1. zinc-blende AlP, Al$_{P}^{0}$, simulation box of 32 atoms: PBEsol computed widest gap in the density of states around E$_{F}$ 0.395 eV, computed ε(lowest unoccupied) − ε(highest occupied) 0.000 eV [experiment: undoped AlP (F-43m): band gap 2.45 eV (300 K, indirect)]
2. trigonal Sn$_{3}$S$_{2}$Se$_{4}$ (P3m1), V$_{Se}^{0}$ (site 4 of 4), simulation box of 36 atoms: HSE06 computed widest gap in the density of states around E$_{F}$ 0.678 eV, computed ε(lowest unoccupied) − ε(highest occupied) 0.678 eV
3. Ga5PAs4 (I-4), Be substituting for Ga (next to 3 As and 1 P), 1 in 15: PBE computed widest gap in the density of states around E$_{F}$ 0.662 eV, computed ε(lowest unoccupied) − ε(highest occupied) 0.000 eV [experiment: undoped Ga5PAs4 (alloy, F-43m): band gap 1.62 eV (300 K)]
4. tetragonal CaSeO$_{4}$ (I4$_{1}$/a), H$_{O}$, site fraction 1/16: r²SCAN+D3(BJ) computed widest gap in the density of states around E$_{F}$ 1.636 eV, computed ε(lowest unoccupied) − ε(highest occupied) 1.636 eV
5. trigonal ordered MoSe$_{1.5}$Te$_{0.5}$ (P3m1): r²SCAN+rVV10 computed widest gap in the density of states around E$_{F}$ 0.782 eV, computed ε(lowest unoccupied) − ε(highest occupied) 0.782 eV [experiment: MoSe1.5Te0.5 (alloy, P63/mmc): optical gap 1.42 eV (1 layer, photoluminescence peak)]
6. GeSiO4 (I-4), Ga substituting for Ge, 1 in 5: PBEsol computed widest gap in the density of states around E$_{F}$ 4.359 eV, computed ε(lowest unoccupied) − ε(highest occupied) 0.000 eV
7. trigonal Ba$_{2}$SrO$_{3}$ (P$\bar{3}$m1): PBEsol+D3(BJ) computed widest gap in the density of states around E$_{F}$ 2.423 eV, computed ε(lowest unoccupied) − ε(highest occupied) 2.423 eV
8. trigonal WMo$_{3}$SeTe$_{7}$ (P3m1), Cr$_{Mo}$ (site 3 of 3), site fraction 1/12: HSE06 computed widest gap in the density of states around E$_{F}$ 0.940 eV, computed ε(lowest unoccupied) − ε(highest occupied) 0.940 eV
9. MgZn2O3 (P3m1), under +0.75% of biaxial strain in the (0001) plane ({111} on the underlying cubic axes): PBE0@PBE computed widest gap in the density of states around E$_{F}$ 3.693 eV, computed ε(lowest unoccupied) − ε(highest occupied) 3.693 eV [experiment: MgZn2O3 (alloy, P63mc): band gap 3.99 eV (film, optical transmission)]
10. trigonal ordered WS₀.₅Se₀.₅Te (P3m1): HSE06@PBE computed widest gap in the density of states around E$_{F}$ 0.994 eV, computed ε(lowest unoccupied) − ε(highest occupied) 0.994 eV
11. Ga3PAsSb (Imm2), neutral P-on-Sb antisite, 30-atom cell: PBEsol computed widest gap in the density of states around E$_{F}$ 0.341 eV, computed ε(lowest unoccupied) − ε(highest occupied) 0.341 eV
12. SrCu2O2 (I41/amd), F substituting for O, 12.5% F: PBE+D3(BJ) computed widest gap in the density of states around E$_{F}$ 0.881 eV, computed ε(lowest unoccupied) − ε(highest occupied) 0.000 eV [experiment: undoped SrCu2O2 (I41/amd): band gap 3.3 eV]